Calculations on Cs$_2$N$_{12}$Sr in Cmcm with r2SCAN yield an E$_{form}$ of -0.21 eV/atom.

With r2SCAN+rVV10, we obtain for CuMgSb in F$\bar{4}$3m an ε(0) of 20.2.

Calculations on Y2Os in I4/mmm with r2SCAN yield an E$_{form}$ of -0.24 eV/atom.

With r2SCAN+rVV10, we obtain for BaSn3 in P63/mmc a planar-surface α$_s$ of 39 %, a −ε$_1$/ε$_2$ at 555 nm of 0.00, a 555 nm reflectivity of 62 %, a light transmittance τ$_v$ of a layer of thickness 10 nm under daylight illumination of 22 % and a 555 nm reflectivity contrast between light polarizations of 27 points.

With rVV10, we obtain for Hg$_5$O$_2$ in P$\bar{1}$ a magnetic moment per atom of 0.00 μB/atom.

With r2SCAN, we obtain for tantalum oxide phosphate in P4/n a density of 5.84 g/cm^3, an energy above the convex hull of competing phases of 20 meV per atom and an E$_{coh}$ per atom of 6.44 eV/atom.

Calculations on Be$_2$CoNi$_2$Si$_2$ in R$\bar{3}$m with r2SCAN yield an electrical resistivity due to phonon scattering at 300 K in the direction of highest conductivity, calculated with r²SCAN of 4.71 uOhm cm, a resistivity ratio of the least conductive to the most conductive direction at the r2SCAN level of 1.59, an electrical resistivity due to phonon scattering at 77 K, calculated with Ziman's formula and the r2SCAN functional of 0.35 uOhm cm, a phonon-limited TCR at 300 K of 0.45 % per K, a r2SCAN Drude scattering time τ at 300 K of 43.7 fs and a plasma energy ħω_p (r2SCAN) of 4.56 eV.

Calculations on BrCl$_6$ in P622 with r2SCAN+rVV10 yield a density of 2.03 g/cm^3, an energy above the convex hull of competing phases of 76 meV per atom and an E$_{coh}$ per atom of 1.45 eV/atom.

Calculations on Ba$_3$Ir$_4$Si$_4$ in I$\bar{4}$3m with PBEsol yield a V/N of 20.4 Å³/atom.

With optB86b-vdW, we obtain for AuCaI in P4/nmm a magnetic moment per atom of 0.00 μB/atom.

With r2SCAN, we obtain for potassium lanthanum sulfide in R$\bar{3}$m a density of 3.45 g/cm^3 and an E$_{coh}$ per atom of 4.87 eV/atom.

Calculations on CaO$_4$PbSr$_2$ in Fmm2 with r2SCAN yield a V/N of 16.6 Å³/atom.

Calculations on γ-PdCl2 in P21/c (temperature: 600, doping: 21) with scattering in proportion to the density of states in r2SCAN with spin-orbit coupling yield an n-type Seebeck coefficient S (n = 10²¹ cm⁻³, T = 600 K, τ⁻¹ ∝ DOS) of -32 uV/K and a p-type Seebeck coefficient S (p = 10²¹ cm⁻³, T = 600 K, τ⁻¹ ∝ DOS) of 38 uV/K.

With PBE, from the Fermi surface, we obtain for Mn5Si3-type Si$_3$Y$_5$ a mean plasma energy ħω_p of 1.69 eV.

Calculations on BeF2 in I-43m with r2SCAN+rVV10 yield a magnetic moment per atom of 0.00 μB/atom.

Calculations on Ho$_5$Mg$_3$P$_5$S$_2$ in P3m1 with PBEsol yield an E$_{form}$ of -1.45 eV/atom.

Calculations on InK$_2$NaP$_2$ in Ibam with DD-r2SCANH with spin-orbit coupling yield a DD-r2SCANH minimum direct gap minus fundamental gap of 0.00 eV.

Calculations on CdCl$_2$Ga$_2$Ge$_2$Te$_2$ in P$\bar{3}$m1 with r2SCAN+D4 yield a density of 4.92 g/cm^3 and an energy above the convex hull of competing phases of 10 meV per atom.

With r2SCAN, we obtain for CsLuF4 in P21/c a V/N of 19.6 Å³/atom.

Calculations on PbF4 in I4/mmm with r2SCAN yield a density of 6.40 g/cm^3, an energy above the convex hull of competing phases of 20 meV per atom and an E$_{coh}$ per atom of 3.31 eV/atom. When it is measured, the density is 6.7 g/cm³ (293 K) and the cohesive energy is 3.02 eV per atom (heats of formation).

With r2SCAN, we obtain for InLi$_2$Tl$_2$ in I4/mmm an E$_{form}$ of -0.20 eV/atom.

With HSE06+D3, we obtain for zirconium(II) chloride in P6$_3$/mmc a theoretical band gap E$_g$ of 1.39 eV.

Calculations on disodium tellurite in P2$_1$/c with r2SCAN yield a V/N of 14.4 Å³/atom. In experiments on it, the volume is 14.67 Å³/atom (diffraction).

Calculations on AlSc$_2$Si$_3$ in Amm2 (wavelength: 633, thickness: 10) with PBEsol yield a C* (CIE L*C*h) of 4, a planar-surface α$_s$ of 40 %, a light transmittance τ$_v$ of a layer of thickness 10 nm under daylight illumination of 20 %, a hyperbolic bandwidth of 0.00 eV, a 633 nm reflectivity contrast between light polarizations of 9 points and a ⟨σ$_{abs}$⟩/V over the 400–700 nm band for a small sphere in H₂O of 12.5 μm² per μm³.

With r2SCAN, we obtain for HLaSn in P4/nmm an E$_{form}$ of -0.54 eV/atom.

Calculations on trilithium hexafluorovanadate in C2/m with r2SCAN+U yield a V/N of 10.3 Å³/atom. In the lab, Li3VF6 (C2/c) shows a volume of 10.46 Å³/atom (diffraction).

Calculations on LaRhP in I41md (element: Rh) with r2SCAN yield a mean Rh 3d5/2 core-level shift due to screening of 0.32 eV.

Calculations on H$_6$InLa in R$\bar{3}$ (temperature: 300, bands: hse06, carriers: holes, doping: 19) with strained cells' levels (r2SCAN, without spin-orbit coupling) yield a valence-band deformation potential of 1.3 eV.

With HSE06+D3, we obtain for AsGeLi in R3m a theoretical band gap E$_g$ of 0.00 eV.

With r2SCAN with independent particles and HSE06's gap, where absorption reaches 1 per μm, we obtain for AcTeBr in Pmmn (remark: 0.39 eV above the gap) an E(α = 1 μm⁻¹) of 3.39 eV.

With r2SCAN, we obtain for O$_6$Pb$_2$SbY in C2/c a density of 8.28 g/cm^3, an energy above the convex hull of competing phases of 12 meV per atom and an E$_{coh}$ per atom of 5.00 eV/atom.

With r2SCAN+rVV10, we obtain for Ag$_2$BiCs in R$\bar{3}$m a V/N of 34.6 Å³/atom.